Calculated properties

When MgSe (Fm-3m) is measured, the bulk modulus is 62.8 GPa (powder, energy-dispersive X-ray diffraction under pressure).
Task: estimate the DFT (PBEsol) result for rocksalt MgSe (sheared by +3.6% between the [110] and [001] axes).
Answer: B0 65 GPa

Task: estimate the DFT (PBEsol) result for NiCu2Al (space group F-43m).
Answer: B0 169 GPa

Task: estimate the DFT (PBEsol) result for ZnMgO₂ (space group R3m, #160) (uniaxial strain ε = +1.5% along [112̄0]).
Answer: B0 130 GPa

Task: estimate the DFT (PBE) result for Ga3BP4 (space group P-43m).
Answer: B0 93 GPa

Task: estimate the DFT (PBE) result for Ru₃Zr (space group Pm3̄m, #221).
Answer: B0 224 GPa

Q: What does PET-OMAD-S (machine-learned potential) give for MgPbSnSe3 (space group P3m1)?
A: The B0 is 53 GPa.

Task: estimate the DFT (PBEsol) result for MoWHfC₃ (space group P3m1, #156).
Answer: B0 330 GPa

Q: What does DFT (PBEsol) give for TlSbTe₂ (space group R3̄m, #166)?
A: The B0 is 37 GPa.

Experiment gives Nb (bcc, Im-3m) at ambient pressure a bulk modulus of 168 GPa.
Task: estimate the DFT (PBEsol) result for Nb (space group Im-3m) (at 6 GPa).
Answer: B0 202 GPa

Task: estimate the SevenNet-0 (machine-learned potential) result for ZrMo₃N₄ (space group P6̄m2, #187).
Answer: B0 295 GPa

In the lab, CaSe (Fm-3m) at ambient pressure shows a bulk modulus of 51 GPa (equation of state).
Q: What does DFT (PBEsol) give for rocksalt CaSe (space group Fm3̄m, #225) (pressurized to 4 GPa)?
A: The B0 is 68 GPa.

Task: estimate the DFT (PBEsol) result for SnGeO₄ (space group I4₁/a, #88).
Answer: B0 190 GPa

Q: What does PET-OMat-S (machine-learned potential) give for SnCu₂Ag (space group P6̄m2, #187)?
A: The B0 is 81 GPa.

Task: estimate the DFT (PBE) result for PtAg (space group P4/mmm).
Answer: B0 159 GPa

In experiments on ZnS (F-43m), the bulk modulus is 77 GPa (zincblende, low-temperature limit).
Task: estimate the DFT (PBEsol) result for sphalerite (ZnS).
Answer: B0 79 GPa

Measurements on Tl (P63/mmc) find a bulk modulus of 37.53 GPa (isothermal).
Task: estimate the DFT (PBEsol) result for alpha-Tl.
Answer: B0 36 GPa

Task: estimate the PET-OMAD-S (machine-learned potential) result for L12 PdCu₃.
Answer: B0 165 GPa

Q: What does DFT (PBEsol) give for Ru₂RhTa (space group P4/mmm, #123)?
A: The B0 is 302 GPa.

Experiment gives GaAgTe2 (I-42d) a bulk modulus of 41.2 GPa (by x-ray diffraction under pressure, on a powder).
Task: estimate the DFT (PBEsol) result for chalcopyrite GaAgTe₂.
Answer: B0 49 GPa

In the lab, KF (Fm-3m) shows a bulk modulus of 29.3 GPa (carobbiite, static compression).
Q: What does DFT (PBEsol) give for B1 KF?
A: The B0 is 35 GPa.

Task: estimate the SevenNet-0 (machine-learned potential) result for CsCl-type MgPd (space group Pm3̄m, #221).
Answer: B0 93 GPa

Q: What does DFT (PBEsol) give for Heusler AlPd₂Sc?
A: The B0 is 146 GPa.

Q: What does DFT (PBEsol) give for GaInN₂ (space group P3m1, #156) (-1.2% (0001) biaxial strain)?
A: The B0 is 166 GPa.

Q: What does DFT (PBEsol) give for AlScN₂ (space group P4̄m2, #115) (-2.4% (001) biaxial strain)?
A: The B0 is 182 GPa.